Relaxed structures from a DFT study of cubic SrTiO3 (Pm-3m) with Ta on 12.5% of the Ti sites (2.1×10²¹ cm⁻³); periodic array of neutral dopants, at the undoped r2SCAN lattice

They can include metastable forms, forms that only their symmetry keeps from distorting, and reference structures, such as a clean host or a free molecule. Many lattices were held, and may come from another functional.

A doped cell (Sr8TaTi7O24, net moment 0.9 μB), relaxed in r2SCAN on the undoped crystal's lattice:
{"group": "Pm-3m", "cell": {"a": 7.813}, "sites": [["O", "6e", 0, 0, 0.2507], ["O", "6f", 0.2504, 0.5, 0.5], ["O", "12h", 0, 0.2496, 0.5], ["Sr", "8g", 0.2544, 0.2544, 0.2544], ["Ta", "1a", 0, 0, 0], ["Ti", "1b", 0.5, 0.5, 0.5], ["Ti", "3c", 0, 0.5, 0.5], ["Ti", "3d", 0, 0, 0.5]]}
